DFT results

## monoclinic calcium pyroborate [P21/c, no. 14]
r2SCAN meta-GGA results
ε(0): 7.1

## monoclinic ordered Hf0.5Ti0.5S3 [Pm, no. 6], temperature: 300, mass of: Ti, mass: 178.5
Boltzmann equation in r2SCAN+rVV10, with Ti's mass set to 178.5 results
average lattice thermal conductivity at 300 K (BTE, r2SCAN) with the atomic mass of one element changed: 6.12 W/m-K
maximum directional κ_L at 300 K from the r2SCAN phonon Boltzmann transport equation with one element's mass modified: 11.38 W/m-K
minimum over directions of the lattice thermal conductivity κ_l at 300 K from r2SCAN Boltzmann transport with mass substitution on one element: 1.01 W/m-K
r2SCAN-BTE phonon thermal conductivity anisotropy factor (highest/lowest direction) at 300 K after changing the atomic mass of one element: 11.23
κ_lat (avg., isotopically pure, 300 K, r2SCAN-BTE, mass of one element modified): 6.18 W/m-K
mean phonon Γ/ω at 300 K (r2SCAN BTE, atomic mass of one species altered): 2.27 %

## (SF3)(BF4) [P63mc]
r2SCAN+rVV10 results
mean atomic volume: 15.4 A^3/atom
lab value: (SF3)(BF4) (Pnma): volume = 13.77 Å³/atom (diffraction)

## cubic potassium fluoride [Fm-3m, no. 225]
r2SCAN meta-GGA results
magnetic moment: 0.00 μB/atom

## hexagonal Ge2MoN4 [P63/mmc, no. 194]
r2SCAN with the gap of HSE06, with independent particles results
Im(ñ) of the film at 193 nm: 1.79
Re(ñ) of the film at 193 nm: 2.53

## orthorhombic AcBiO4 [Cmc21, no. 36]
G0W0 with spin-orbit coupling results
theoretical E_g: 2.42 eV

## triclinic CaPbCu2SnTe4 [P1, no. 1], (110) slab
r2SCAN+rVV10 results
surface formation energy: 0.42 J/m²

## rhombohedral NdCr(BO3)2 [R-3, no. 148]
HSE06 hybrid DFT results
remark: 4f levels left out
theoretical E_g (direct): 5.11 eV

## HfVO3 [R3c], temperature: 300
Boltzmann equation in PET-OMat, on a structure that the potential relaxed and DFT didn't results
Tr(κ_L)/3 at 300 K (BTE, ML interatomic potential): 15.15 W/m-K
κ_ph at 300 K along the most thermally conductive direction, from the BTE using a machine learning potential (MLP): 17.08 W/m-K
phonon thermal conductivity κ_ph in the direction where it is lowest, from the Boltzmann equation with an ML potential at 300 K: 14.19 W/m-K
lattice thermal conductivity anisotropy ratio κ_max/κ_min at 300 K (BTE, machine-learned potential): 1.20
isotopically pure mean κ_L at 300 K (MLIP, BTE): 15.21 W/m-K
mean ratio of phonon linewidth to phonon frequency at 300 K from the Boltzmann equation with MLIP force constants: 1.40 %

## orthorhombic Cu2SiO3 [Cmc21, no. 36]
r2SCAN meta-GGA results
magnetic moment: 0.00 μB/atom

## cubic Ca2AuBi [Fm-3m, no. 225]
r2SCAN+rVV10 results
D_calc: 7.57 g/cm3
energy relative to the most stable decomposition products: 41 meV per atom
cohesive energy: 3.62 eV per atom
N(E_F): 0.00 per eV per atom

## orthorhombic Rb2YF5 [Pnma, no. 62]
HSE06 hybrid DFT results
theoretical E_g (direct): 8.94 eV

## tetragonal scandium nickel borocarbide [I4/mmm, no. 139]
r2SCAN meta-GGA results
logarithmic average phonon frequency ω_log in r2SCAN: 22.3 meV
λ_L (clean limit, r2SCAN): 65 nm
clean-limit coherence length (r2SCAN): 8 nm
superconducting gap variation over the Fermi surface (r2SCAN): 66 %
λ_ep⟨(ħω)²⟩ with the r²SCAN functional: 1602 meV²
depairing critical current density in the clean limit: 287 MA/cm²

## trigonal LiIn2PTe2 [P3m1, no. 156], temperature: 300
Boltzmann equation in PET-MAD, on a structure that the potential relaxed and DFT didn't results
Γ_4ph/Γ_total of heat-carrying modes (300 K, BTE, ML potential): 20.9 %
cutoff MFP giving half of the total lattice thermal conductivity at 300 K by the BTE with a machine-learned force field: 58.0 nm
BTE-calculated a-axis lattice thermal conductivity κ_L at T = 300 K using a machine learning potential (MLP): 6.30 W/m-K
phononic thermal conductivity κ_ph parallel to the crystallographic b axis at 300 K from the BTE with a machine learning potential (MLP): 6.30 W/m-K
MLIP-based BTE lattice thermal conductivity along c at 300 K: 1.99 W/m-K

## rhombohedral Co3Al2Ge2 [R-3m, no. 166]
r2SCAN meta-GGA results
lowest Grüneisen coefficient of Brillouin-zone-centre vibrations with frequencies exceeding 50 cm⁻¹: 1.42
Gruneisen parameter of the highest-frequency Gamma-point phonon: 1.74
pressure coefficient of the highest zone-center phonon frequency: 3.81 cm⁻¹ per GPa
frequency of the highest optical mode at q = 0 neglecting LO–TO splitting: 368 1/cm
pressure derivative of the highest Raman-active phonon frequency: 3.81 cm⁻¹ per GPa
bulk modulus from hydrostatic compression: 168 GPa

## tetragonal GaBF4 [I-42m, no. 121]
r2SCAN meta-GGA results
enthalpy of formation: -2.62 eV per atom

## cubic LiTb4Ga6Al6 [Im-3m, no. 229]
r2SCAN meta-GGA results
D_calc: 6.34 g/cm3
energy relative to the most stable decomposition products: 39 meV per atom
N(E_F): 0.35 per eV per atom

## hexagonal Hf2CTe [P63/mmc, no. 194]
r2SCAN meta-GGA results
mean atomic volume: 17.6 A^3/atom

## CdNiPtO4 [P4122], temperature: 300, grain: 50, mass of: Cd, mass: 200.6
Boltzmann equation in r2SCAN+U, with Cd's mass set to 200.6 results
mean relative phonon linewidth at 300 K (BTE, r2SCAN+U, one element's mass changed): 1.01 %
κ_C/(κ_P + κ_C) at T = 300 K (phonon BTE, r2SCAN+U, mass substitution on one element): 2.52 %
ratio of four-phonon to total scattering for heat-transporting modes at T = 300 K in an r2SCAN+U BTE calculation with the mass of one atomic species altered: 3.8 %
Λ_50 at 300 K (phonon BTE, r2SCAN+U, mass of one element changed): 151.5 nm

## tetragonal In2BiTe [P4/mmm, no. 123], spin-orbit: if heavy
the Boltzmann equation for a metal (r2SCAN, scaled by Ziman's formula, with PBEsol's spin-orbit correction) results
electrical resistivity due to phonon scattering at 77 K in the Ziman approximation, using r2SCAN with any correction for spin-orbit interaction: 7.52 uOhm cm

## Cu2FeSiSe4 [I-42m]
Boltzmann equation in the hybrid HSE06 results
remark: without scattering by spins
κ_L,max/κ_L,min at 300 K (HSE06, BTE): 1.16
phonon thermal conductivity κ_ph in the direction where it is lowest, from the Boltzmann equation with HSE06 at 300 K: 4.53 W/m-K
κ_l,avg (HSE06, T = 300 K): 5 W/m-K

## monoclinic ZnN2O2F4 [C2/m, no. 12]
r2SCAN+rVV10 results
enthalpy of formation: -1.21 eV per atom

## Mg4CuAg3Sb4 [I-42m]
r2SCAN meta-GGA results
D_calc: 6.06 g/cm3
energy relative to the most stable decomposition products: 16 meV per atom
cohesive energy: 2.74 eV per atom
N(E_F): 0.10 per eV per atom

## SiSeS [Pmmn]
rev-vdW-DF2 results
enthalpy of formation: -0.47 eV per atom